Calculated properties

SrCu2O3 (space group Cmmm), -1.5% uniaxial strain along [001]
functional: HSE06
mean density of states in a window of roughly ±0.2 eV centred on EF: 0.192 states/eV per atom

Sn3Ga2Mg2 (space group P-1)
functional: vdW-DF-C09
mean density of states in a window of roughly ±0.2 eV centred on EF: 0.409 states/eV per atom

Au3Cu3Pd2 (space group P2/m)
functional: PBEsol
mean density of states in a window of roughly ±0.2 eV centred on EF: 0.429 states/eV per atom

InZr4Sc (space group Cmmm)
functional: LDA
mean density of states in a window of roughly ±0.2 eV centred on EF: 1.198 states/eV per atom

Sn2Co4Mo3 (space group P-3m1), [1-100]–[0001] shear strain: +2.25%
functional: r²SCAN+rVV10
mean density of states in a window of roughly ±0.2 eV centred on EF: 0.569 states/eV per atom
near-EF spin polarization: 26.54 %
maximum local spin moment: 1.674 Bohr magnetons

In2Si5 (space group R-3m)
functional: PBEsol
remark: doubtful
mean density of states in a window of roughly ±0.2 eV centred on EF: 0.372 states/eV per atom

Al3W (space group I4/mmm)
functional: WC
mean density of states in a window of roughly ±0.2 eV centred on EF: 0.711 states/eV per atom
⟨vF⟩: 3.644 10⁵ m/s

Co2FeSi (space group P4/mmm), using the FeCo2Ga cell parameters
functional: LDA
mean density of states in a window of roughly ±0.2 eV centred on EF: 0.992 states/eV per atom
⟨vF⟩: 2.231 10⁵ m/s
near-EF spin polarization: -60.10 %
maximum local spin moment: 2.569 Bohr magnetons
magneto-crystalline anisotropy energy per atom (positive values indicate an easy axis): -0.032 meV/atom
magnetocrystalline anisotropy energy density (positive for an easy axis): -0.475 MJ/m³
expt.: unstrained Co2FeSi (L2_1 full Heusler, Fm-3m): ordered moment = 2.6 μB (for Fe, 300 K, XMCD at L2)

A15 AlMo3 (space group Pm-3n), uniaxial strain ∥ [111]: +1%
functional: PBEsol
mean density of states in a window of roughly ±0.2 eV centred on EF: 0.439 states/eV per atom
strain energy: 1.258 meV/atom
uniaxial tensile stress (negative in compression): 2.836 GPa

Ti3Mo2Cu (space group P-3m1)
functional: MVS
mean density of states in a window of roughly ±0.2 eV centred on EF: 0.863 states/eV per atom

Al5Co2Ta (space group I4/mmm)
functional: r2SCAN
mean density of states in a window of roughly ±0.2 eV centred on EF: 0.158 states/eV per atom
isotropic shear modulus μ (Hill approximation): 117.2 GPa
VRH Young's modulus: 283.2 GPa
C11: 313.2 GPa
C12: 85.97 GPa
C13: 97.20 GPa

Bi8AuAg (space group C222), using the AgAuSn8 cell parameters
functional: PBEsol
remark: doubtful
mean density of states in a window of roughly ±0.2 eV centred on EF: 0.452 states/eV per atom